We ran DFT-r2SCAN on tetragonal Na3NbO4 (I-42m) and found that its volume is 16 Å³/atom. Experiment gives Na3NbO4 (C2/m) a volume of 12.16 Å³/atom (20 K, diffraction).
We ran r2SCAN+rVV10 on rhombohedral La2Mg2Te5 (R-3m) and found that its volume is 37 Å³/atom.
When trigonal Pt2GaB2 (P-3m1) is calculated with DFT-r2SCAN, the volume is 13 Å³/atom.
When orthorhombic CdTe (Pnnm) is calculated with r2SCAN+rVV10, the volume is 34 Å³/atom. Experimentally, CdTe (F-43m) has a volume of 34.01 Å³/atom (diffraction).
We ran DFT-r2SCAN on orthorhombic Ti6MnGe (Pmmn) and found that its volume is 16 Å³/atom.
When orthorhombic Rb2CuPd2S4 (Cmcm) is calculated with r2SCAN+rVV10, the volume is 24 Å³/atom.
When K2Ba2GaGe2 (C2/m) is calculated with DFT-r2SCAN, the volume is 38 Å³/atom.
We ran DFT-r2SCAN on spinel Ti3N4 and found that its volume is 11 Å³/atom.